Simulation summary

When Cu3 Sb1 Se4 in No. 121 is calculated with r²SCAN, the volume is 22.6 Å3/atom. In experiments on Cu3 Sb1 Se4 (I-42m), the volume is 22.59 Å³/atom (diffraction).
We ran PBE on NaSiB3 in R-3m and found that its volume is 11.9 Å3/atom.
We ran PBE on Ta5Ir2B12 in R3m and found that its volume is 9.8 Å3/atom.
When Al1 Ca3 Cu3 Zn1 in No. 36 is calculated with r²SCAN, the volume is 20.8 Å3/atom.
We ran r²SCAN on Ta3Mo2Ru3B2 in Amm2 and found that its volume is 13.6 Å3/atom.
We ran r²SCAN on Li6 Mn5 O8 in No. 5 and found that its volume is 10.5 Å3/atom.
We ran r²SCAN on Mg1 Na3 Nb1 O5 in No. 2 and found that its volume is 11.3 Å3/atom.
We ran r²SCAN on GdPdAs in P63mc and found that its volume is 20.4 Å3/atom.